DFT results

compound & symmetry & system & functional & remark & computed band gap [eV] & lab value \\
\hline
CaMgP & I4/mmm & (100) surface, 8.2 Å film & HSE06 hybrid DFT & - & 0.29 & - \\
Cu4MgP2 & P4_2/mnm & - & DFT (PBEsol) & - & 0.00 & - \\
GaIn2Mg3(010) surface & Cmmm & 13.6 Å film & HSEsol & - & 0.00 & - \\
Ag2MgPt5(100) surface & I4/mmm & 5.9 Å film & HSE06 hybrid DFT & - & 0.00 & - \\
AuZn5(010) surface & P2_1/m & 16.0 Å film & HSE06 hybrid DFT & - & 0.00 & - \\
ordered Ni5Al0.5Ga0.5As & I4/mmm & - & PBEsol+DMFT & - & 0.00 & - \\
MoSe6V2 & C2/m & nanosheet, 2 layers & HSE06+D3(BJ) & - & 0.00 & - \\
NbO4W(110) surface & I4_1md & 4.9 Å film & HSE06 hybrid DFT & - & 0.00 & - \\
BPd2(010) surface & Pnnm & 10.2 Å film & r²SCAN+SOC & - & 0.00 & - \\
ordered PbSe0.5Te0.5(010) surface & Pmn2_1 & 12.6 Å film & HSE06 hybrid DFT & doubtful: the cells may differ in a second way, such as a distortion that only some of them made, so their differences needn't come from the stated change & 1.06 & bulk PbSe0.5Te0.5 (alloy, Fm-3m): band gap 0.3 eV (300 K, optical gap) \\
YAl & Cmcm & - & HSE06 hybrid DFT & - & 0.00 & - \\
Ga2Rh2Y & - & (100) slab, about 8 Å thick (on the ordered crystal's own axes), with Zn for the outermost Ga & HSE06 hybrid DFT & - & 0.00 & - \\
ordered Sn2CdTe2.5S0.5 & Cmmm & - & r²SCAN+SOC & - & 0.00 & - \\
BiInSn(100) surface & I4mm & 9.0 Å film & HSE06 hybrid DFT & - & 0.00 & - \\
ordered Ag2CdGeSe0.5S0.5Te3 & Pm & - & DFT (PBEsol) & - & 0.00 & - \\
Ta2TiW4(001) surface & C2/m & 21.3 Å film & r2SCAN meta-GGA & - & 0.00 & - \\
ordered Mg0.5Cd0.25Zn0.25S & Cm & - & DFT-LDA & - & 1.90 & - \\
Ru2Y3Zn(110) surface & P4/mmm & 9.6 Å film & HISS & - & 0.00 & - \\
Bi8Ni3PdPt4 & P-3m1 & - & r2SCAN meta-GGA & - & 0.00 & - \\
CuAg3Ga2Al2Te8 & C2 & - & DFT (PBEsol) & doubtful: the gap is so narrow that the bands may be crossed or inverted & 0.08 & - \\
Ca3IrAl3Si2 & P-62m & - & r2SCAN meta-GGA & - & 0.00 & - \\
Ni5Si2(110) surface & Cccm & 10.0 Å film & DFT (PBEsol) & - & 0.00 & - \\
N3WY(010) surface & C2/m & 7.1 Å film & HSE06 hybrid DFT & - & 1.92 & - \\
I2Sr2Te & C2/m & - & HSE06+D3 & - & 3.62 & - \\